Calculated properties

1. Hf4Zr4CN7 (Amm2), pressure: 5 GPa: GGA-PBEsol cell length a 4.515 Å, length of lattice vector b 9.026 Å, c 9.026 Å, density ρ 10.74 g/cm³, average nearest-neighbor distance 2.232 Å, Zr-site bond length averaged over the 6 nearest neighbours 2.267 Å
2. FeMn2Te3 (R32), (0001) biaxial strain, ε = -0.75%: GGA-PBE cell length a 7.206 Å, c 16.77 Å, density ρ 7.247 g/cm³, average nearest-neighbor distance 2.706 Å, d_min(Fe–first shell) 2.626 Å, distance from Fe to its farthest first-shell neighbor 3.077 Å
3. AgRbI2 (P-3m1), pressure: 1 GPa: GGA-PBEsol cell length a 4.455 Å, c 7.932 Å, density ρ 5.446 g/cm³, average nearest-neighbor distance 3.138 Å, d_min(Rb–first shell) 3.518 Å, distance from Rb to its farthest first-shell neighbor 3.966 Å
4. NbPBr (P-6m2): PBE+D3(BJ) cell length a 3.265 Å, c 12.58 Å, density ρ 5.826 g/cm³, average nearest-neighbor distance 2.584 Å
5. Al4PAs3 (Cm): GGA-PBEsol cell length a 14.75 Å, length of lattice vector b 3.972 Å, c 6.876 Å, density ρ 3.389 g/cm³, average nearest-neighbor distance 2.417 Å, conventional unit-cell parameter β 117.8 deg
6. TiZrSi2 (Pmc21), ε_[001] = +1%, uniaxial: GGA-PBEsol cell length a 3.687 Å, length of lattice vector b 5.129 Å, c 6.807 Å, density ρ 5.037 g/cm³, average nearest-neighbor distance 2.529 Å, d_min(Si–first shell) 2.418 Å
7. V3B4 (Immm), -1.6% biaxial strain in the (001) plane: GGA-PBEsol cell length a 2.918 Å, length of lattice vector b 2.967 Å, c 13.23 Å, density ρ 5.687 g/cm³, average nearest-neighbor distance 1.938 Å, d_min(B–first shell) 1.730 Å; vs experiment: V3B4 (Immm): a = 2.982, b = 3.06, c = 13.225 Å (295 K, diffraction, on the paper's own axes); unstrained V3B4 (orthorhombic, Immm): density 5.43 g/cm³ (theoretical (X-ray) density)
8. Cd6S2Se3Te (P31m), ε_[0001] = +1.2%, uniaxial: GGA-PBEsol cell length a 7.404 Å, c 7.087 Å, density ρ 5.444 g/cm³, average nearest-neighbor distance 2.593 Å, d_min(Se–first shell) 2.636 Å, distance from Se to its farthest first-shell neighbor 2.651 Å
9. AgCo (R-3m): GGA-PBE cell length a 2.715 Å, c 13.69 Å, density ρ 9.508 g/cm³, average nearest-neighbor distance 2.715 Å, d_min(Ag–first shell) 2.715 Å, distance from Ag to its farthest first-shell neighbor 2.768 Å
10. Al2Nb3Ti3C4 (P-3m1), (0001) biaxial strain, ε = -1%: r²SCAN cell length a 3.066 Å, c 19.02 Å, density ρ 5.622 g/cm³, average nearest-neighbor distance 2.261 Å, d_min(Al–first shell) 2.881 Å, distance from Al to its farthest first-shell neighbor 3.066 Å
11. Zr4HfO10 (R-3m), pressure: 5 GPa: r²SCAN cell length a 3.572 Å, c 43.75 Å, density ρ 7.247 g/cm³, average nearest-neighbor distance 2.184 Å, d_min(Zr–first shell) 2.188 Å, distance from Zr to its farthest first-shell neighbor 2.194 Å
12. Ga3AlO6 (Cm), -1.5% biaxial strain in the (001) plane: GGA-PBEsol cell length a 11.97 Å, length of lattice vector b 2.961 Å, c 5.829 Å, density ρ 5.500 g/cm³, average nearest-neighbor distance 1.849 Å, d_min(Ga–first shell) 1.827 Å
13. Ba2PbHf3O9 (P4/mmm): GGA-PBE cell length a 4.200 Å, c 12.59 Å, density ρ 8.683 g/cm³, average nearest-neighbor distance 2.269 Å
14. VTa3O8 (P2/m), (001) biaxial strain, ε = -1%: GGA-PBE cell length a 4.786 Å, length of lattice vector b 2.970 Å, c 9.825 Å, density ρ 8.584 g/cm³, average nearest-neighbor distance 1.989 Å, d_min(Ta–first shell) 1.911 Å
15. GeSiCSn (R3m): rev-vdW-DF2 cell length a 3.107 Å, c 25.23 Å, density ρ 5.465 g/cm³, average nearest-neighbor distance 2.151 Å
16. BiSbAs2O10 (P-1), -1% biaxial strain in the (100) plane: GGA-PBE cell length a 5.547 Å, length of lattice vector b 5.708 Å, c 7.325 Å, density ρ 5.197 g/cm³, average nearest-neighbor distance 1.798 Å, d_min(Bi–first shell) 2.068 Å
17. AuCuCoSn (P3m1): GGA-PBEsol cell length a 3.954 Å, c 4.902 Å, density ρ 10.96 g/cm³, average nearest-neighbor distance 2.486 Å
18. Mn2VSr3O9 (R-3m): PBE+U cell length a 5.585 Å, c 21.29 Å
19. SnGe (R3m), (0001) biaxial strain, ε = +1%: GGA-PBEsol cell length a 4.360 Å, c 42.44 Å, density ρ 5.458 g/cm³, average nearest-neighbor distance 2.636 Å, d_min(Sn–first shell) 2.635 Å, distance from Sn to its farthest first-shell neighbor 2.764 Å
20. Pt2SnSe6 (P-3m1), ε_[1-100] = -1.6%, uniaxial: PBE+D3(BJ) cell length a 3.756 Å, c 15.73 Å, density ρ 8.402 g/cm³, average nearest-neighbor distance 2.581 Å, d_min(Pt–first shell) 2.513 Å, distance from Pt to its farthest first-shell neighbor 2.535 Å
21. WHfSi (Ima2): GGA-PBEsol cell length a 5.053 Å, length of lattice vector b 6.217 Å, c 6.110 Å, density ρ 13.51 g/cm³, average nearest-neighbor distance 2.591 Å
22. WTiSi4 (F222), (001) biaxial strain, ε = -0.8%: GGA-PBEsol cell length a 4.616 Å, length of lattice vector b 8.128 Å, c 8.588 Å, density ρ 7.092 g/cm³, average nearest-neighbor distance 2.511 Å, d_min(Ti–first shell) 2.543 Å
23. Ni6PtFe (P4/mmm), (001) biaxial strain, ε = -1.5%: GGA-PBEsol cell length a 3.498 Å, c 7.185 Å, density ρ 11.39 g/cm³, average nearest-neighbor distance 2.457 Å, d_min(Ni–first shell) 2.452 Å, distance from Ni to its farthest first-shell neighbor 2.563 Å
24. TaW2 (Fmmm), +1.2% uniaxial strain along [001]: GGA-PBEsol cell length a 3.172 Å, length of lattice vector b 4.516 Å, c 13.66 Å, density ρ 18.62 g/cm³, average nearest-neighbor distance 2.734 Å, d_min(W–first shell) 2.721 Å
25. Al4CuRh (I422), ε_[001] = -2%, uniaxial: GGA-PBEsol (remark: doubtful: the run may have ended in a false, metastable or unconverged electronic or spin state) cell length a 6.028 Å, density ρ 5.128 g/cm³, average nearest-neighbor distance 2.528 Å, d_min(Al–first shell) 2.570 Å, distance from Al to its farthest first-shell neighbor 3.196 Å, ⟨ε⊥⟩ 0.488 %
26. ZnHgS2 (P3m1): GGA-PBE cell length a 4.022 Å, c 6.686 Å, density ρ 5.851 g/cm³, average nearest-neighbor distance 2.419 Å
27. IrO2, sheet: r²SCAN cell length a 3.128 Å, average nearest-neighbor distance 2.020 Å, distance between the outermost atomic planes 1.809 Å, d_min(O–first shell) 2.020 Å, distance from O to its farthest first-shell neighbor 2.020 Å
28. SnGeS2, freestanding sheet, uniaxially strained in-plane by -1.5%, normal to a shortest lattice vector: rev-vdW-DF2 cell length a 3.888 Å, length of lattice vector b 4.248 Å, average nearest-neighbor distance 2.499 Å, distance between the outermost atomic planes 8.291 Å, d_min(Sn–first shell) 2.615 Å, distance from Sn to its farthest first-shell neighbor 2.684 Å
29. Cu2La (P6/mmm), pressure: 1.5 GPa: GGA-PBEsol cell length a 4.256 Å, c 3.694 Å, density ρ 7.624 g/cm³, average nearest-neighbor distance 2.663 Å, d_min(Cu–first shell) 2.457 Å, distance from Cu to its farthest first-shell neighbor 2.457 Å; vs experiment: Cu2La (P6/mmm) at ambient pressure: a = 4.346, c = 3.82 Å (300 K, powder X-ray diffraction)
30. K2Sn2Se5 (C2/c), at 3 GPa: r²SCAN cell length a 11.30 Å, length of lattice vector b 7.774 Å, c 11.89 Å, density ρ 4.750 g/cm³, average nearest-neighbor distance 2.691 Å, d_min(K–first shell) 3.175 Å
31. AlP2N3 (C2/m), (001) biaxial strain, ε = -0.5%: rev-vdW-DF2 cell length a 13.59 Å, length of lattice vector b 3.140 Å, c 8.062 Å, density ρ 2.987 g/cm³, average nearest-neighbor distance 1.717 Å, d_min(N–first shell) 1.659 Å
32. W3MoSe8 (P-6m2), at 2 GPa: PBE+D3(BJ) cell length a 3.258 Å, c 25.02 Å, density ρ 9.235 g/cm³, average nearest-neighbor distance 2.526 Å, d_min(W–first shell) 2.528 Å, distance from W to its farthest first-shell neighbor 2.529 Å